DFT results

With DFT (r2SCAN), we obtain for GaN [P63/mmc] a static dielectric constant of 49. In experiments on GaN (P63mc), the static permittivity is 9.3. With DFT (r2SCAN), we obtain for Co3Ir [Pmm2] (+3% biaxial strain in the (001) plane) a density of states within about 0.2 eV of the Fermi level of 0.867 states/eV per atom, a spin polarisation near the Fermi level of -57.81 % and a largest spin moment on one atom of 2.113 μB. Calculations on anti-Ruddlesden–Popper Ca4As2O [I4/mmm] with HSE06@PBE yield a computed smallest direct gap of 2.416 eV. With PBE+U, we obtain for La2Mn2O3Se2 [I4/mmm] (-3% [100] uniaxial strain) a largest spin moment on one atom of 4.516 μB. In the lab, unstrained La2Mn2O3Se2 (I4/mmm) shows an ordered moment of 4.15 μB (for Mn, at 6 K, by neutron powder diffraction). Calculations on AlInN2 [P-4m2] with DFT (r2SCAN) yield an electron effective mass of 0.17 electron masses. Calculations on NaBiTi2O6 [I-42m] with DFT (r2SCAN) (remark: doubtful) yield a hole mass (harmonic mean over directions) of 2.040 m_e. With DFT (PBE), we obtain for ZrTi3V2N6 [Pmm2] (remark: doubtful: it includes the strain energy of another functional's geometry) a formation energy of -1.5 eV per atom. With PET-MAD-S 1.6+D3(BJ) (machine-learned potential), we obtain for a sheet of SnGeS4 (+2% uniaxial strain in its plane, at right angles to a shortest lattice vector, other dimensions held) an energy relative to the unstrained cell of 3.572 meV/atom and a uniaxial stress, positive in tension of 1.545 N/m.